Calculated properties

ZrCu₄Al₈ (I4/mmm, no. 139); r2SCAN; V/N 15 A^3/atom
CaNi₂Ga (Fm3̄m, no. 225); r2SCAN; V/N 15 A^3/atom
Nb₃NiSi₃ (C2/m, no. 12); r2SCAN; V/N 15 A^3/atom
PbSnO₃ (Imma, no. 74); r2SCAN; V/N 14 A^3/atom [experiment: PbSnO3 (Fd-3m): volume 15.39 Å³/atom (diffraction)]
K₂PdCl₄ (P4/mmm, no. 123); r2SCAN+rVV10; V/N 28 A^3/atom [experiment: volume 28.77 Å³/atom (diffraction)]
UO₂Cl₂ (Pnma, no. 62); r2SCAN; V/N 22 A^3/atom [experiment: volume 20.99 Å³/atom (diffraction)]
Ti₂Cd₃ (P3̄m1, no. 164); r2SCAN+rVV10; V/N 19 A^3/atom
TmPt₃ (Pm3̄m, no. 221); r2SCAN; V/N 17 A^3/atom [experiment: volume 16.48 Å³/atom (diffraction)]
Zn₂P₂SeS₅ (C2/m, no. 12); HSE06+D3; V/N 19 A^3/atom
rock-salt AgCl (Fm-3m); r2SCAN; V/N 21 A^3/atom [experiment: volume 21.33 Å³/atom (diffraction)]
KNaS (Pnma); r2SCAN+rVV10; V/N 24 A^3/atom
AuGaO₂ (R3̄m, no. 166); r2SCAN+rVV10; V/N 12 A^3/atom
Ti₃PtC₂ (P6₃/mmc, no. 194); r2SCAN; V/N 12 A^3/atom
TcO2 (P21/c), no spin; r2SCAN; V/N 11 A^3/atom
BaPdHg (P6₃/mmc, no. 194); r2SCAN; V/N 29 A^3/atom
Ba2CaF6 (P-3); r2SCAN+rVV10; V/N 16 A^3/atom
Ti₃Ge₃Sb₂S (P4/nmm, no. 129); r2SCAN; V/N 18 A^3/atom
ZnThN₂ (P3m1, no. 156); HSE06+D3; V/N 15 A^3/atom
CsPd₂Pb (P4/nmm, no. 129); r2SCAN+rVV10; V/N 33 A^3/atom
ZrGe₂ (Cmcm, no. 63); r2SCAN; V/N 18 A^3/atom [experiment: volume 17.78 Å³/atom (diffraction)]
K₂HfI₆ (P3̄, no. 147); rev-vdW-DF2; V/N 41 A^3/atom
BaIr₄B₄ (P4₂/n, no. 86); PBE; V/N 14 A^3/atom
Pt₄AuInP (P4/mmm, no. 123); r2SCAN; V/N 16 A^3/atom
Ca(OH)₂ (Pnma, no. 62); r2SCAN+rVV10; V/N 10 A^3/atom [experiment: Ca(OH)2 (P-3m1): volume 10.96 Å³/atom (diffraction)]